According to r2SCAN+rVV10, Sm2Mn3Sb4S12 (space group C2/m) (remark: in its own antiferromagnetic order; 4f moments left out) has a magnetization M of 0.00 Bohr magnetons per atom.
At the HSE06+D3 level, ErCl3 (space group C2/m) (remark: 4f levels left out) shows a calculated smallest valence-to-conduction band separation at the same k-point of 6.11 eV.
According to HSE06, Ca4PrO(BO3)3 (space group Cm) has a ΔEf of -3.06 eV per atom.
According to PET-OMat (a learned potential that was trained on PBE), at its own relaxed structure and not DFT's, alpha-SnSe (space group Pnma) has a ΔEf of -0.44 eV per atom. In the lab, it shows a formation enthalpy of -0.45966 eV/atom.
At the rev-vdW-DF2 level, BiTeCl (space group P63mc) shows a length of lattice vector a of 4.270 Å and a unit-cell edge length c of 12.580 Å. When it is measured, a = 4.241 Å.
According to revPBE+D3, Cs2Sb (space group Pnma) has a ΔEf of -0.36 eV per atom.
At the PBE level, monoclinic CrS shows a spin moment of chromium of 2.95 μ_B. Experimentally, it has an ordered moment of 3.4 μB (for Cr, 77 K).
At the PBE0 level, dimorphite (As4S3) (space group Pnma) (remark: it relaxed far from the starting structure) shows a ΔEf of -0.14 eV per atom.
According to LAK, scheelite-type BaWO4 (remark: without LO-TO splitting) has a highest-frequency Γ mode without LO–TO splitting of 939 1/cm. Experimentally, it has a highest zone-centre phonon of 926 cm⁻¹ (scheelite, single crystal, 300 K, Raman scattering).
At the r2SCAN with independent particles and G0W0's gap, at 589 nm level, ZnO (on the r2SCAN structure) shows a n of 1.99 and a double refraction of 0.00787. Experimentally, it has a refractive index of 2.013 (zincite, at 589 nm) and a size of the birefringence of 0.016 (hexagonal, at 589 nm).
At the PBE0 level, BiCdO2Cl (space group P21/m) shows a mean atomic volume of 19.5 A^3/atom. Experiment gives BiCdO2Cl (P21/m) a volume of 18.65 Å³/atom (293 K, diffraction).
At the rVV10 level, Y3Sc2Al3O12 garnet shows a calculated smallest valence-to-conduction band separation at the same k-point of 4.21 eV. Experimentally, it has a band gap of 6.0 eV (garnet, 298 K).
According to HSEsol, Ca2CuO3 (space group Immm) has a calculated smallest valence-to-conduction band separation at the same k-point of 3.60 eV.
According to HSE06, Cr2O3 (space group R-3c) (on the r2SCAN structure) (remark: on the structure from r²SCAN) has a high-frequency dielectric constant ε∞ of 5.27. In the lab, Cr2O3 (R-3c) shows an electronic permittivity of 6.5 (from n squared).
According to HSE06, chalcopyrite CuGaS2 (on the r2SCAN structure) has a calculated smallest valence-to-conduction band separation at the same k-point of 2.15 eV. In the lab, CuGaS2 (I-42d) shows a band gap of 2.49 eV (chalcopyrite, direct).
According to revPBE+D3, Cu3Au-type PdAu3 has a mean atomic volume of 16.2 A^3/atom.
At the PET-OMat (a learned potential that was trained on PBE), at its own relaxed structure and not DFT's level, rhombohedral B4C shows a ΔEf of 0.00 eV per atom. Experimentally, it has a formation enthalpy of -17.1 kcal/mol (298 K).
According to revTPSS, RbTiO(PO4) (space group Pna21) has a calculated band gap of 3.26 eV. Measurements on RbTiO(PO4) (Pna21) find an optical gap of 3.44 eV (along a, polarized transmission).
At the BLYP level, CuFeSe2 (space group P-42m) shows a calculated band gap of 0.06 eV.
According to PBE, C15 ZrCr2 (space group Fd-3m) has a G_iso of 55.6 GPa, a polycrystalline elastic modulus E of 151 GPa, an isotropic Poisson's ratio of 0.360, a stiffness matrix element C11 of 249 GPa, a stiffness matrix element C12 of 146 GPa and a stiffness matrix element C13 of 146 GPa.
At the QSGW level, CsCl-type CsI (space group Pm-3m) (on the r2SCAN+rVV10 structure) shows a calculated band gap of 7.02 eV. Measurements on it find a band gap of 6.3 eV (B2 (CsCl-type)).
According to BEEF-vdW, calcite-type FeBO3 (space group R-3c) has a length of lattice vector a of 4.679 Å and a unit-cell edge length c of 14.731 Å. As measured, FeBO3 (R-3c) has a = 4.628, c = 14.488 Å (calcite type, 298 K, X-ray powder diffraction).
According to r2SCANh, fluorite-type SrF2 (on the r2SCAN structure) has a calculated smallest valence-to-conduction band separation at the same k-point of 8.71 eV.
According to HSE06, CsSCN (space group Pnma) has a ΔEf of -0.46 eV per atom. In the lab, it shows a formation enthalpy of -50 kcal/mol (298 K, thiocyanate).